Computed values

We ran r2SCAN+rVV10 on Li₂TaBiO₆ (R3) and found that its mean atomic volume is 11 A^3/atom. When InGa₂Sb₃ (Cmc2₁) is calculated with DFT-PBEsol, the ΔHf is -0.1 eV atom⁻¹. When ZrS₃ (zirconium trisulfide) (P2₁/m) is calculated with PBEsol on HSE06 bands+SOC, the spherically averaged electron mobility μn (300 K) is 51.03 cm2/V·s, the electron mobility (strain-plane average, 300 K) is 72.14 cm2/V·s, the electron drift mobility at 300 K, perpendicular to the strain plane is 8.796 cm2/V·s, the isotropically averaged hole mobility (T = 300 K) is 31.84 cm2/V·s, the average hole mobility in the strained plane at 300 K is 42.46 cm2/V·s and the hole mobility μh normal to the plane of strain at 300 K is 10.60 cm2/V·s. Measurements on it find an electron mobility of 10.3 cm²/(V s) (2.3e+16 carriers per cm³, 289 K, Hall mobility, Hall effect). We ran DFT-r2SCAN on Ca₆Si₂SO (C2/m) and found that its reciprocal of the direction-averaged inverse hole effective mass is 0.252 m_0 and its ω_max(Γ) of the simulation cell is 350.9 cm^-1. We ran GFN1-xTB (tight binding) on TaW₇ (P4/mmm) and found that its lowest optical phonon frequency at Γ (imaginary shown as negative) is 110.1 cm^-1. When MgPbSn₄Se₆ (P2/m) is calculated with DFT-PBEsol, the G_VRH is 28.68 GPa, the E_VRH is 73.40 GPa, the VRH Poisson's ratio is 0.280, the polycrystalline longitudinal elastic wave velocity vl is 3.853 km s⁻¹, the aggregate shear-wave velocity VS is 2.131 km s⁻¹ and the Debye temperature from elastic constants is 239.0 K. When ZnV₂Ga₄ (I4/mmm) is calculated with r2SCAN+rVV10, the mean atomic volume is 15 A^3/atom. We ran DFT-PBEsol on InGa2AlN2As2 (Pm) (at 6 GPa) and found that its lowest optical phonon frequency at Γ (imaginary shown as negative) is 41.29 cm^-1. When Li₂BeSnTe₄ (I4̄) is calculated with PBEsol+D3, the reciprocal of the direction-averaged inverse hole effective mass is 0.386 m_0. We ran HSE06+D3(BJ) on TiTaSnSe₆ (P3m1) and found that its theoretical band-gap energy is 0.0 eV. When NbAuAl₂ (P4/mmm) (-2% biaxial strain in the (100) plane) is calculated with PET-OMat-S (machine-learned potential) (remark: without LO-TO splitting), the ω_max(Γ) is 340 cm^-1. We ran DFT (LDA) on Te₂Se (P6₃mc) (+3% uniaxial strain along [1-100], other dimensions held) and found that its energy relative to the unstrained structure is 5.429 meV/atom and its uniaxial stress σ (positive in tension) is 1.972 GPa. When CdZn4Se4Te (Imm2) (at 2 GPa) is calculated with DFT-HSE06, the length of lattice vector a is 4.093 Å, the lattice constant b is 4.112 Å, the lattice constant c is 29.15 Å, the ρ is 5.533 g/cm3, the ⟨dNN⟩ is 2.489 Å and the minimum first-shell distance around Se is 2.457 Å. When Mg₂ZrO₄ (Imma) is calculated with HSE06+BSE, the ground-state direct-exciton binding energy is 1.149 eV, the energy of the first bright exciton is 4.642 eV and the real part of the complex refractive index at 589 nm with excitonic effects is 1.902. We ran r2SCAN+D3(BJ) on In₃Te₄ (R3̄m) (-0.5% biaxial strain in the (0001) plane) (remark: without LO-TO splitting) and found that its ω_max(Γ) is 161 cm^-1. When V5Ge (Cmmm) (at 10 GPa) is calculated with r2SCAN+D3(BJ)-ATM, the DOS near EF (about ±0.2 eV) is 0.782 states/eV per atom.